Calculated properties

| crystal | space group | system | lab value | theory | result |
|---|---|---|---|---|---|
| IrRhCa | Imma | - | - | r²SCAN | shear modulus of elasticity 64 GPa; E-modulus 169 GPa |
| V3TaO7 | P1 | - | - | r2SCAN+U | incompressibility 198 GPa |
| ScAgTe2 | P6_3mc | temperature: 900, bands: hse06, carriers: electrons, doping: 19 | - | phonons at Γ and the response to a field (r2SCAN) | zero-frequency dielectric constant ε(0) given to AMSET 17.9; effective polar optical phonon energy 26 meV |
| AlCo2Ge2 (0001) | P-3m1 | treated as non-magnetic | - | r²SCAN | WF 4.9 eV |
| PdGe2O6 | P4_2/mnm | - | - | HSE | mean atomic volume 10 A^3/atom |
| SnMgP2 | I-42d | - | - | r²SCAN | magnetization M 0.0 Bohr magnetons per atom |
| MoNOF7 | P1 | - | - | HSE | theoretical band gap 4.9 eV |
| BiHgCaK2As | Pmc2_1 | - | - | r2SCAN+rVV10 | enthalpy of formation -0.7 eV/atom |
| AlV | Fd-3m | - | - | r²SCAN | magnetization M 0.0 Bohr magnetons per atom |
| CaSiN2 | I-42d | - | CaSiN2 (Pbca): volume 12.11 Å³/atom (150 K, diffraction) | r²SCAN | mean atomic volume 12 A^3/atom |
| GaLuCs2O4 (1-21) | P1 | - | - | r²SCAN | E_surf 0.7 J/m² |
| GaBaCs3Te4 | P-43n | temperature: 300 | - | Boltzmann equation in PET-MAD, on a structure that the potential relaxed and DFT didn't | mean lattice thermal conductivity κ_L at 300 K (BTE, machine learning potential) 0.47 W m⁻¹ K⁻¹; phonon thermal conductivity in the direction of highest conductivity at 300 K from Boltzmann transport calculations with an ML potential 0.47 W m⁻¹ K⁻¹; phonon thermal conductivity κ_ph in the direction where it is lowest, from the Boltzmann equation with an ML potential at 300 K 0.47 W m⁻¹ K⁻¹; ratio of largest to smallest principal lattice thermal conductivity at 300 K from the phonon Boltzmann equation with a machine-learnt potential 1.00; Tr(κ_L)/3 of the isotope-pure crystal at 300 K from the phonon Boltzmann equation with an ML interatomic potential 0.47 W m⁻¹ K⁻¹; MLIP-BTE average phonon linewidth normalized by frequency at 300 K 3.56 % |